{"formula": "ordered NiSi0.75Ge0.25", "sg": "Pm", "case": "-2.25% biaxial strain parallel to (010)", "xc": "GGA-PBE", "a-axis length [Å]": 5.132, "unit cell dimension b [Å]": 3.476, "cell length c [Å]": 5.564, "calculated density [g/cm3]": 6.552, "mean NN distance [Å]": 2.294, "shortest Si–neighbor distance in the first coordination shell [Å]": 2.272}
{"formula": "BaSrTi2O6", "sg": "P4mm", "case": "+1.5% biaxial strain in the (001) plane", "xc": "GGA-PBEsol", "a-axis length [Å]": 3.988, "cell length c [Å]": 7.830, "calculated density [g/cm3]": 5.556, "mean NN distance [Å]": 2.102, "shortest Sr–neighbor distance in the first coordination shell [Å]": 2.714, "longest Sr bond length in the first coordination shell [Å]": 2.820}
{"formula": "EuCdZnP2", "sg": "P3m1", "case": "+3% biaxial strain parallel to (11-20)", "xc": "GGA-PBEsol", "a-axis length [Å]": 4.234, "cell length c [Å]": 7.057, "calculated density [g/cm3]": 6.088, "mean NN distance [Å]": 2.607, "shortest Zn–neighbor distance in the first coordination shell [Å]": 2.481, "longest Zn bond length in the first coordination shell [Å]": 2.823}
{"formula": "Pb2SnS2Te", "sg": "I4mm", "xc": "GGA-PBE", "a-axis length [Å]": 4.273, "cell length c [Å]": 20.19, "calculated density [g/cm3]": 6.531, "mean NN distance [Å]": 2.858}
{"formula": "GaAl2As2P", "sg": "Cm", "xc": "GGA-PBE", "a-axis length [Å]": 13.27, "unit cell dimension b [Å]": 4.002, "cell length c [Å]": 5.654, "calculated density [g/cm3]": 3.724, "mean NN distance [Å]": 2.420, "interaxial angle β in the conventional cell [deg]": 115.2}
{"formula": "Ta4VCN4", "sg": "Cm", "case": "-3% axial strain in the [001] direction", "xc": "r²SCAN", "a-axis length [Å]": 12.49, "unit cell dimension b [Å]": 2.963, "cell length c [Å]": 5.642, "calculated density [g/cm3]": 13.46, "mean NN distance [Å]": 2.147, "shortest C–neighbor distance in the first coordination shell [Å]": 2.138}
{"formula": "ordered Ge0.5Si0.5O2", "sg": "C2", "case": "+3% axial strain in the [001] direction", "xc": "r²SCAN", "a-axis length [Å]": 12.67, "unit cell dimension b [Å]": 5.027, "cell length c [Å]": 8.770, "calculated density [g/cm3]": 2.733, "mean NN distance [Å]": 1.657, "shortest Si–neighbor distance in the first coordination shell [Å]": 1.614}
{"formula": "EuMn2Zn10", "sg": "Cmcm", "xc": "PBE+U", "a-axis length [Å]": 9.040, "unit cell dimension b [Å]": 10.68, "cell length c [Å]": 8.873}
{"formula": "β-WP2", "case": "+1% biaxial strain parallel to (100)", "measured": "WP2 (orthorhombic Cmc2_1, Cmc21): a = 3.164, c = 4.98 Å (powder X-ray diffraction, on the paper's own axes); unstrained WP2 (MoP2 type, Cmc21): density 9.17 g/cm³", "xc": "GGA-PBE", "a-axis length [Å]": 3.169, "unit cell dimension b [Å]": 11.32, "cell length c [Å]": 5.053, "calculated density [g/cm3]": 9.004, "mean NN distance [Å]": 2.289, "shortest P–neighbor distance in the first coordination shell [Å]": 2.183}
{"formula": "MgGeO2", "sg": "P4mm", "case": "at 1 GPa", "xc": "r2SCAN+rVV10", "a-axis length [Å]": 3.677, "cell length c [Å]": 4.176, "calculated density [g/cm3]": 3.792, "mean NN distance [Å]": 1.977, "mean Mg-site bond distance (CN = 4) [Å]": 1.955}
{"formula": "Pb2ZrSnO6", "sg": "Fm-3m", "case": "external pressure of 5 GPa", "xc": "GGA-PBEsol", "a-axis length [Å]": 8.120, "calculated density [g/cm3]": 8.937, "mean NN distance [Å]": 2.191, "shortest Sn–neighbor distance in the first coordination shell [Å]": 2.018, "longest Sn bond length in the first coordination shell [Å]": 2.018, "volume strain εV [%]": -2.742}
{"formula": "Sb2SSe2", "sg": "P3m1", "case": "at 3 GPa", "xc": "PBE+D3(BJ)", "a-axis length [Å]": 3.896, "cell length c [Å]": 9.264, "calculated density [g/cm3]": 5.911, "mean NN distance [Å]": 2.747, "d_avg (Sb site to first-shell neighbours) [Å]": 2.782}